{"compound": "ZrRu2Si", "space_group": "Fm-3m", "method": "PET-MAD-S 1.6 (machine-learned potential)", "average volume per atom [Å³/atom]": 14.6}
{"compound": "SbNbO4", "space_group": "Cmc21", "method": "HSE06", "average volume per atom [Å³/atom]": 14.0, "observed": "SbNbO4 (Pna21): volume 13.47 Å³/atom (diffraction)"}
{"compound": "ordered In0.5Ga0.5N", "space_group": "Pmc21", "method": "PBEsol", "average volume per atom [Å³/atom]": 13.3}
{"compound": "Ti2NbCu", "space_group": "Fm-3m", "method": "SevenNet-0 (machine-learned potential)", "average volume per atom [Å³/atom]": 15.9}
{"compound": "Ru4CuAl5", "space_group": "P-6m2", "method": "r²SCAN", "average volume per atom [Å³/atom]": 13.8}
{"compound": "B5N3PAs", "space_group": "Imm2", "system": "at 4 GPa", "method": "r²SCAN", "average volume per atom [Å³/atom]": 8.2}
{"compound": "CGe3Si8", "space_group": "P3m1", "method": "PBEsol", "average volume per atom [Å³/atom]": 19.0}
{"compound": "In4P2BiSb", "space_group": "P-4m2", "method": "PET-OMAD-S (machine-learned potential)", "average volume per atom [Å³/atom]": 30.4}
{"compound": "LuGa3Al2P6", "space_group": "P3m1", "method": "LDA", "average volume per atom [Å³/atom]": 21.0}
{"compound": "GeSi2", "space_group": "P-3m1", "system": "at 1 GPa", "method": "GFN1-xTB (tight binding)", "average volume per atom [Å³/atom]": 22.5}
{"compound": "VAg2", "space_group": "P6/mmm", "method": "LDA", "remark": "not the ground state; doubtful", "average volume per atom [Å³/atom]": 15.0}
{"compound": "YCuAu2", "space_group": "I4/mmm", "method": "PBEsol", "average volume per atom [Å³/atom]": 18.4}